Lattice constant c, by material and method

CaCu5-type YCu5: calculated: PBE 4.099 Å; r2SCAN 4.029 Å; PBEsol 4.021 Å | expt.: 4.117 Å (diffraction); 4.097 Å (diffraction)
UPt2Ge2 (P4/nmm): calculated: PBEsol 9.97 Å | expt.: 9.752 Å (CaBe2Ge2 type)
GaN5O14 (I-4): calculated: r²SCAN+D3(BJ) 5.75 Å | expt.: 6.115 Å (single crystal, 298 K, single-crystal X-ray diffraction)
Be12Pt (I4/mmm): calculated: PBE 4.184 Å | expt.: 4.252 Å (ThMn12 type)